Calculated properties

Calculations on Ag2ZnSnS4 (I-42m) with r²SCAN+rVV10 yield a density of 4.86 g/cm³, an energy above competing phases of 27 meV/atom and a cohesive energy of 3.44 eV/atom. Measurements on Ag2ZnSnS4 (pirquitasite, I-4) find a density of 4.822 g/cm³ (calculated from X-ray cell, X-ray diffraction).

With DFT (r2SCAN), we obtain for the (100) surface of Ba24Sr11CuO36 (Pm) (remark: may be polar) a surface energy of 0.47 J/m².

Calculations on Ca2O8Sn3 (C2/m) with r²SCAN, averaged at 300 K, over all directions yield a mean hole mass of 6.52 mₑ.

Calculations on the orthorhombic InLaO3(100) surface with r²SCAN+rVV10 (remark: about 0.4 eV less on a face of like energy) yield a semilocal electron affinity of 2.64 eV and a semilocal ionisation energy of 6.17 eV.

Calculations on the Al3Fe3Mn2(112) surface (Immm) with DFT (r2SCAN) yield a surface energy of 1.95 J/m².

With DFT (r2SCAN), we obtain for the (100) surface of Ta3Al (Pm-3n) (remark: on (100), next to Ta) a barrier to splitting adsorbed H2O in r2SCAN of 0.25 eV, a transition-state energy for splitting H2O in r2SCAN of -0.77 eV and an energy of H2O's fragments side by side in r2SCAN of -3.02 eV.

With r²SCAN+rVV10, we obtain for Hf2Te (P4/nmm) a shear modulus of 39 GPa and a Young's modulus of 93 GPa.

With r²SCANh, we obtain for BiGa7La24O48 (Cm) a formation energy of -3.33 eV per atom.

With DFT (r2SCAN), we obtain for Na2S4SiZn (I-4) a volume of 22.0 Å³ per atom.

Calculations on Er2O4Sr (Pnma) with DFT (r2SCAN) yield a density of 8.13 g/cm³ and an energy above competing phases of -17 meV/atom.

Calculations on BaAgP (P63/mmc) with hybrid DFT (HSE06) yield a calculated least direct gap of 1.10 eV and a calculated band gap with spin-orbit coupling of 0.74 eV.

Calculations on Er3Ir2Li (P4/mmm) with DFT (r2SCAN) yield a density of 11.55 g/cm³, an energy above competing phases of 120 meV/atom and a states at Fermi level of 0.66 per eV per atom.

Calculations on the NiSn3Sr(112) surface (I4mm) with RPBE yield an adsorption energy of O by RPBE of 0.15 eV, an adsorption energy of CO by RPBE of -1.40 eV and an adsorption energy of O less that of CO by RPBE of 1.55 eV.

Calculations on Ba3Al2P4 (Pnma) with DFT (r2SCAN) yield a bulk modulus of 45 GPa.

With DFT (r2SCAN), we obtain for CeRhAl (Pnma) a shear modulus of 32 GPa and a Young's modulus of 87 GPa.

With DFT (r2SCAN), we obtain for B-O5Ta2 (C2/c) a volume of 12.0 Å³ per atom. When O5Ta2 (Pmmm) is measured, the volume is 12.73 Å³/atom (diffraction).